DFT results

PBEsol run on tetragonal PbLiAs (space group No. 131) finished: ρ = 5.878 g/cm3, mean nearest-neighbor separation = 2.616 Å, a = 4.865 Å, unit-cell edge length c = 6.901 Å, mean bond length between the As site and its 2 nearest neighbours = 2.433 Å
r2SCAN run on trigonal SnVS3Se (space group No. 156) (remark: doubtful: the average over energy may be far from the value at the Fermi level itself, and can even change the other way) finished: density of states within about 0.2 eV of the Fermi energy = 0.254 states/eV per atom
MACE-MPA-0 (machine-learned potential) run on cubic cesium tin bromide finished: lowest optical-branch frequency at the BZ center (negative for an imaginary mode) = 17.92 1/cm
PET-MAD-S 1.6 (machine-learned potential) run on SnSi6Ge7 (space group R3m), -1% uniaxial strain along [0001] finished: strain energy = 0.974 meV per atom, σ (uniaxial, tension positive) = -1.369 GPa
MACE-MPA-0 (machine-learned potential) run on monoclinic NiFeW4B4 (space group No. 12) finished: lowest optical-branch frequency at the BZ center (negative for an imaginary mode) = 112.9 1/cm
rSCAN run on Na4MoWO8 (space group F-43m) finished: calculated bandgap energy = 4.9 eV
PBEsol run on α-tellurium dioxide (space group No. 92), under uniaxial strain of -3.6% in the [110] direction (remark: without LO-TO splitting) finished: ω_max(Γ) = 733 1/cm [expt.: unstrained TeO2 (alpha-TeO2 tetragonal, P41212): highest zone-centre phonon 784 cm⁻¹ (single crystal, polarized Raman)]
rev-vdW-DF2 run on tetragonal HfAl2PbO6 (space group No. 123), cell parameters taken from BaAl2HfO6 finished: calculated smallest direct gap = 2.976 eV
r²SCAN+rVV10 run on trigonal W2SSeTe2 (space group No. 156) finished: harmonic average of the effective mass of holes over crystal directions = 0.902 mₑ
PBE run on monoclinic AlScInN3 (space group No. 8) finished: electron band mass = 0.27 mₑ
PBEsol run on tetragonal lanthanum scandate (space group No. 140), P = 7.5 GPa finished: average volume per atom = 12 A^3/atom [expt.: LaScO3 (Pnma) at ambient pressure: volume 13.31 Å³/atom (diffraction)]
SevenNet-0 (machine-learned potential) run on tetragonal CsSb4F13 (space group No. 82) finished: average volume per atom = 19 A^3/atom [expt.: CsSb4F13 (I4/m): volume 17.51 Å³/atom (diffraction)]
PBEsol run on monoclinic Sn2GeSi (space group No. 8) finished: a = 5.986 Å, lattice parameter b = 5.507 Å, unit-cell edge length c = 6.028 Å, ρ = 6.414 g/cm3, mean nearest-neighbor separation = 2.637 Å, lattice angle β of the conventional cell = 118.2 deg
PBEsol run on ZnCdSi2O6 (space group Cm), -1.5% biaxial strain in the (010) plane finished: a = 11.36 Å, lattice parameter b = 2.864 Å, unit-cell edge length c = 5.878 Å, ρ = 5.808 g/cm3, mean nearest-neighbor separation = 1.810 Å, shortest Zn–neighbor distance in the first coordination shell = 1.921 Å
PBEsol run on Fe2OF3 (space group Cmcm) (remark: not the ground state) finished: calculated bandgap energy = 0.0 eV
PBE run on In2AlAs2Sb (space group Imm2), +2.25% shear strain between [010] and [001] finished: calculated bandgap energy = 0.0 eV
optB88-vdW run on hexagonal aluminum nitride (space group No. 187) finished: lowest optical-branch frequency at the BZ center (negative for an imaginary mode) = -209.6 1/cm
PBE+D3(BJ) run on trigonal TiZrS4 (space group No. 164), +2.4% equibiaxial strain in (0001), other strain components zero finished: lowest optical-branch frequency at the BZ center (negative for an imaginary mode) = 24.18 1/cm
PBE run on Ba3Ti2SnO9 (space group Cmmm) finished: distance from Ti to its farthest first-shell neighbor = 2.044 Å
PET-OMat-S+D3(BJ) (machine-learned potential) run on perovskite rubidium manganese fluoride (space group No. 221), -4.5% equibiaxial strain in (001), other strain components zero finished: strain energy = 34.99 meV per atom, average in-plane stress (tensile positive) = -9.060 GPa
PBE run on orthorhombic AlIn3As4 (space group No. 47), cell parameters taken from In3AlSb4 finished: calculated bandgap energy = 0.0 eV
PBEsol run on TiW2MoSi8 (space group Cmmm) finished: density of states within about 0.4 eV of the Fermi energy = 0.260 states/eV per atom
GFN1-xTB (tight binding) run on monoclinic SnSi3CGe3 (space group No. 8), under uniaxial strain of -1% in the [100] direction finished: strain energy = 0.719 meV per atom, σ (uniaxial, tension positive) = -1.151 GPa
vdW-DF run on orthorhombic PtRhO4 (space group No. 65) finished: formation energy from the elements = -0.8 eV per atom
SCAN run on o-hafnia (space group No. 29), under uniaxial strain of -1.6% in the [010] direction (remark: doubtful) finished: electron band mass = 1.70 mₑ
PBEsol run on orthorhombic NiPtCoCu (space group No. 47), biaxial ε_∥ = +0.75%, (100) plane finished: net spin moment = 0.7 μB/atom
PBE run on orthorhombic Cu2NiCo (space group No. 25) finished: distance from Cu to its farthest first-shell neighbor = 2.640 Å
GFN1-xTB (tight binding) run on monoclinic AlGa7P3As5 (space group No. 8), biaxial ε_∥ = -1.6%, (001) plane finished: strain energy = 4.005 meV per atom, average in-plane stress (tensile positive) = -1.770 GPa
PBEsol run on rhombohedral SnSi4C5 (space group No. 160), +3% equibiaxial strain in (0001), other strain components zero finished: mean nearest-neighbor separation = 1.921 Å, shortest Si–neighbor distance in the first coordination shell = 1.867 Å, distance from Si to its farthest first-shell neighbor = 1.984 Å
PBE+U run on monoclinic Sn3Cr5Li4O16 (space group No. 8) finished: net spin moment = 0.5 μB/atom
r²SCAN+rVV10 run on trigonal Ti3Hf3C4 (space group No. 156) (remark: doubtful: it includes the strain energy of another functional's geometry) finished: formation energy from the elements = -0.8 eV per atom
TPSS run on tetragonal Sn6Ni2Co (space group No. 139), biaxial ε_∥ = -1.6%, (001) plane finished: density of states within about 0.2 eV of the Fermi energy = 0.375 states/eV per atom